MnFe₃B₄ in No. 25 by r2SCAN (remark: metallic, and in good metals electrons carry most of the heat) -> electronic thermal conductivity by Wiedemann Franz at 300 K (PBEsol) 20 W/(m K), bulk over shear modulus 1.34, longitudinal sound speed 8.46 km/s, transverse sound speed 5.17 km/s, mean sound speed 5.71 km/s, Debye temperature 843 K, minimum lattice thermal conductivity 2.6 W/(m K)
Ca₂Rh₂Al in No. 71 by r2SCAN (remark: metallic, and in good metals electrons carry most of the heat) -> electronic thermal conductivity by Wiedemann Franz at 300 K 58 W/(m K), bulk over shear modulus 2.38, longitudinal sound speed 4.97 km/s, transverse sound speed 2.58 km/s, mean sound speed 2.89 km/s, Debye temperature 314 K, minimum lattice thermal conductivity 0.75 W/(m K)
LaMg₂AuSn in No. 107 by r2SCAN (remark: metallic, and in good metals electrons carry most of the heat) -> electronic thermal conductivity by Wiedemann Franz at 300 K 25 W/(m K), bulk over shear modulus 2.15, longitudinal sound speed 3.92 km/s, transverse sound speed 2.10 km/s, mean sound speed 2.34 km/s, Debye temperature 239 K, minimum lattice thermal conductivity 0.53 W/(m K)
YNi3Al9 in R32 by r2SCAN (remark: metallic, and in good metals electrons carry most of the heat) -> electronic thermal conductivity by Wiedemann Franz at 300 K 59 W/(m K), bulk over shear modulus 1.32, longitudinal sound speed 7.48 km/s, transverse sound speed 4.59 km/s, mean sound speed 5.06 km/s, Debye temperature 599 K, minimum lattice thermal conductivity 1.5 W/(m K) [measured: Debye temperature = 566 K (ordered ErNi3Al9 type, rhombohedral, calorimetric, relaxation calorimetry)]
Sc₂AsTe in No. 194 by r2SCAN (remark: metallic, and in good metals electrons carry most of the heat) -> electronic thermal conductivity by Wiedemann Franz at 300 K 28 W/(m K), bulk over shear modulus 1.50, longitudinal sound speed 5.34 km/s, transverse sound speed 3.17 km/s, mean sound speed 3.52 km/s, Debye temperature 369 K, minimum lattice thermal conductivity 0.81 W/(m K)
YB in No. 63 by r²SCAN+rVV10 (remark: metallic, and in good metals electrons carry most of the heat) -> electronic thermal conductivity by Wiedemann Franz at 300 K (r2SCAN) 33 W/(m K), bulk over shear modulus 1.39, longitudinal sound speed 5.57 km/s, transverse sound speed 3.37 km/s, mean sound speed 3.73 km/s, Debye temperature 421 K, minimum lattice thermal conductivity 0.99 W/(m K)
CaLa₂PtAl₃Ge₂ in No. 38 by r2SCAN (remark: metallic, and in good metals electrons carry most of the heat) -> electronic thermal conductivity by Wiedemann Franz at 300 K 5.6 W/(m K), bulk over shear modulus 1.87, longitudinal sound speed 4.54 km/s, transverse sound speed 2.54 km/s, mean sound speed 2.83 km/s, Debye temperature 300 K, minimum lattice thermal conductivity 0.68 W/(m K)
ScMn₂Al₅ in No. 139 by r2SCAN (remark: metallic, and in good metals electrons carry most of the heat) -> electronic thermal conductivity by Wiedemann Franz at 300 K (PBEsol) 33 W/(m K), bulk over shear modulus 1.03, longitudinal sound speed 7.10 km/s, transverse sound speed 4.62 km/s, mean sound speed 5.06 km/s, Debye temperature 605 K, minimum lattice thermal conductivity 1.5 W/(m K)
zirconium digermanide (ZrGe₂) in No. 63 by r2SCAN (remark: metallic, and in good metals electrons carry most of the heat) -> electronic thermal conductivity by Wiedemann Franz at 300 K 27 W/(m K), bulk over shear modulus 1.49, longitudinal sound speed 5.56 km/s, transverse sound speed 3.31 km/s, mean sound speed 3.67 km/s, Debye temperature 415 K, minimum lattice thermal conductivity 0.98 W/(m K)
NiInSn in No. 216 by r2SCAN (remark: metallic, and in good metals electrons carry most of the heat) -> electronic thermal conductivity by Wiedemann Franz at 300 K 120 W/(m K), bulk over shear modulus 2.09, longitudinal sound speed 4.37 km/s, transverse sound speed 2.36 km/s, mean sound speed 2.63 km/s, Debye temperature 291 K, minimum lattice thermal conductivity 0.70 W/(m K)
Zr2Nb2Rh in I4/mmm by r2SCAN (remark: metallic, and in good metals electrons carry most of the heat) -> electronic thermal conductivity by Wiedemann Franz at 300 K 21 W/(m K), bulk over shear modulus 3.14, longitudinal sound speed 5.09 km/s, transverse sound speed 2.41 km/s, mean sound speed 2.71 km/s, Debye temperature 304 K, minimum lattice thermal conductivity 0.78 W/(m K)
palladium monosilicide (PdSi) in No. 129 by r2SCAN (remark: metallic, and in good metals electrons carry most of the heat) -> electronic thermal conductivity by Wiedemann Franz at 300 K (PBEsol) 63 W/(m K), bulk over shear modulus 2.72, longitudinal sound speed 5.58 km/s, transverse sound speed 2.77 km/s, mean sound speed 3.11 km/s, Debye temperature 382 K, minimum lattice thermal conductivity 1.1 W/(m K)
TiRhPtZn in I-4m2 by r2SCAN (remark: metallic, and in good metals electrons carry most of the heat) -> electronic thermal conductivity by Wiedemann Franz at 300 K 65 W/(m K), bulk over shear modulus 2.47, longitudinal sound speed 5.22 km/s, transverse sound speed 2.68 km/s, mean sound speed 3.00 km/s, Debye temperature 368 K, minimum lattice thermal conductivity 1.0 W/(m K)
ScMgPd₂ in No. 123 by r2SCAN (remark: metallic, and in good metals electrons carry most of the heat) -> electronic thermal conductivity by Wiedemann Franz at 300 K 85 W/(m K), bulk over shear modulus 2.92, longitudinal sound speed 4.78 km/s, transverse sound speed 2.32 km/s, mean sound speed 2.61 km/s, Debye temperature 303 K, minimum lattice thermal conductivity 0.80 W/(m K)
Mo4ZnGeC2 in P-6m2 by r2SCAN (remark: metallic, and in good metals electrons carry most of the heat) -> electronic thermal conductivity by Wiedemann Franz at 300 K 19 W/(m K), bulk over shear modulus 1.96, longitudinal sound speed 6.39 km/s, transverse sound speed 3.52 km/s, mean sound speed 3.93 km/s, Debye temperature 494 K, minimum lattice thermal conductivity 1.3 W/(m K)
TiMoCu in No. 129 by r2SCAN (remark: metallic, and in good metals electrons carry most of the heat) -> electronic thermal conductivity by Wiedemann Franz at 300 K 57 W/(m K), bulk over shear modulus 2.11, longitudinal sound speed 6.15 km/s, transverse sound speed 3.31 km/s, mean sound speed 3.70 km/s, Debye temperature 452 K, minimum lattice thermal conductivity 1.2 W/(m K)